Calculated properties

Task: estimate the DFT (PBEsol) result for Ca$_3$SnGe$_2$Te$_6$ [P1].
Answer: K$_0$ 36 GPa

Q: What does HSEsol give for MnPt [Pmma] (remark: not the ground state; doubtful)?
A: The DOS near E$_F$ (about ±0.2 eV) is 0.286 states/eV per atom, the spin polarisation of the electronic states near the Fermi level is -18.65 % and the maximum local spin moment is 4.333 Bohr magnetons.
In the lab, MnPt (P4/mmm) shows an ordered moment of 4.3 μB (powder, for Mn, 295 K, neutron diffraction).

Task: estimate the hybrid DFT (HSE06) result for RbO$_2$F$_2$ [C2/m].
Answer: DOS near E$_F$ (about ±0.2 eV) 0.525 states/eV per atom

Task: estimate the HSE06+D3(BJ) result for ZrMoS$_4$ [Pm] ((001) in-plane biaxial strain of +1.5%).
Answer: lowest q = 0 optical phonon frequency ν$_{opt}$ (minus sign if imaginary) 117.3 1/cm

Task: estimate the DFT (r2SCAN) result for CaCu$_3$B [P4mm] (lattice fixed to that of CaPd$_3$B).
Answer: DOS near E$_F$ (about ±0.2 eV) 0.372 states/eV per atom

Q: What does hybrid DFT (HSE06) give for Pb$_3$ZnSTe$_2$Se [Pm] ([001] axis strained by +2.4%, remaining dimensions unchanged)?
A: The average nearest-neighbour interatomic distance is 2.718 Å, the minimum first-shell coordination distance d$_{min}$ of S is 2.783 Å and the maximum distance from S to its first-shell neighbors is 2.832 Å.

Task: estimate the TM result for YTaC$_2$ [R$\bar{3}$m].
Answer: volume per atom 13.0 Å^3/atom

Q: What does DFT (LDA) give for CuAu-ordered AgInSe$_2$ (remark: doubtful: it includes the strain energy of another functional's geometry)?
A: The formation energy per atom is -0.32 eV atom⁻¹.
Experimentally, AgInSe2 (I-42d) has a formation enthalpy of -241.8 kJ/mol.

Task: estimate the DFT (PBEsol) result for Bi2O3 [Fdd2] (remark: without LO-TO splitting).
Answer: highest optical phonon frequency at Γ 624 1/cm

Q: What does hybrid DFT (HSE06) give for GePbSi$_2$C$_3$Sn [Cm] (remark: doubtful)?
A: The calculated bandgap is 0.22 eV.

Q: What does PBEsol+SOC give for NbMo$_2$Cu [P4/mmm]?
A: The DOS near E$_F$ (about ±0.2 eV) is 0.724 states/eV per atom.

Q: What does DFT (r2SCAN) give for Sc$_2$HfO$_5$ [C2/c] (lattice fixed to that of Lu$_2$HfO$_5$)?
A: The total (electronic + ionic) dielectric constant is 27.8.

Task: estimate the PET-OMAD-S (machine-learned potential) result for ScIn2N3 [Imm2].
Answer: lowest q = 0 optical phonon frequency ν$_{opt}$ (minus sign if imaginary) 102.1 1/cm, Tr(κ$_L$)/3 at 300 K 45.98 W/mK and κ$_l$,avg (300 K, no isotope scattering) 46.21 W/mK

Task: estimate the hybrid DFT (HSE06) result for GaPO$_4$ [I$\bar{4}$].
Answer: calculated bandgap 6.74 eV
As measured, GaPO4 (P3121) has a band gap of 7.1 eV.

Task: estimate the PET-OMat-S (machine-learned potential) result for SnCd$_2$Zn$_2$Te$_5$ [R3m].
Answer: formation energy per atom -0.36 eV atom⁻¹

Task: estimate the rev-vdW-DF2 result for TaV2N [C2/m].
Answer: calculated bandgap 0.00 eV